DFT results

Compound, Symmetry, System, Functional, Mean atomic volume [A^3/atom], measured
graphite (C), P63/mmc, +1% biaxial strain in the (0001) plane, DFT (LDA), 9, unstrained C (P63/mmc): volume 8.82 Å³/atom (diffraction)
titanium (Ti), P6/mmm, -0.5% biaxial strain parallel to (0001), MEAM (force field), 18, unstrained Ti (P63/mmc): volume 17.64 Å³/atom (diffraction)
ScGe, Cmcm, -, DFT-PBEsol, 19, -
delafossite copper indium oxide, -, -, LAK, 14, volume 13.60 Å³/atom (diffraction)
half-Heusler MgCuSb, -, -, DFT (LDA), 19, volume 19.55 Å³/atom (diffraction)
ordered Sn₀.₂₅Si₀.₇₅, P3m1, +2% biaxial strain parallel to (0001), LAK, 25, -
zinc selenide (ZnSe), P6₃/mmc, -, r²SCAN+D3(BJ), 19, ZnSe (F-43m): volume 22.76 Å³/atom (diffraction)
NiAs-type lanthanum monoiodide, -, -, DFT (LDA), 31, volume 32.46 Å³/atom (diffraction)
NbCu, P6₃/mmc, -, SCAN, 16, -
Rb₂NaRhF₆, Fm3̄m, -, DFT-r2SCAN, 15, volume 15.31 Å³/atom (diffraction)
α-tin, -, external pressure of 1 GPa, GFN1-xTB (tight binding), 34, Sn (Fd-3m) at ambient pressure: volume 34.19 Å³/atom (diffraction)
gold (Au), -, -1.5% biaxial strain parallel to (110), DFT-PBEsol, 17, unstrained Au (Fm-3m): volume 16.96 Å³/atom (diffraction)
silver tetraiodomercurate (Ag₂HgI₄), P4̄2m, -, GFN1-xTB (tight binding), 38, volume 36.41 Å³/atom (diffraction)
magnesium germanium phosphide (MgGeP₂), P3m1, -, PET-MAD-S 1.6 (machine-learned potential), 23, -
Na₃YLu₂S₆, C2/m, -, DFT-PBEsol, 21, -
ordered Nb₀.₇₅Ta₀.₂₅N, P6̄m2, -, PET-OMat-S (machine-learned potential), 11, -
hexagonal diamond silicon, P6₃/mmc, +0.8% [112̄0] uniaxial strain, modified Tersoff (force field), 20, "unstrained Si (Fd-3m): volume 20.02 Å³/atom (298 K, diffraction)"
Nb₂CS MAX phase, -, -, DFT-PBEsol, 13, -
B2 ruthenium aluminide, -, -, DFT-r2SCAN, 13, volume 13.39 Å³/atom (diffraction)
ordered Ga₀.₇₅Al₀.₂₅P, R3m, -, DFT (LDA), 20, -
B1 zinc oxide, -, external pressure of 3 GPa, rigid-ion Morse (force field), 9, "ZnO (P63mc) at ambient pressure: volume 11.90 Å³/atom (298 K, diffraction)"
InB₃P₄, P4̄m2, -, PET-OMAD-S (machine-learned potential), 14, -
alpha-rhombohedral boron, -, -3% biaxial strain parallel to (0001), DFT-PBEsol, 7, unstrained B (R-3m): volume 7.32 Å³/atom (diffraction)
A15 niobium-tin, Pm3̄n, -, DFT-r2SCAN, 19, volume 18.42 Å³/atom (diffraction)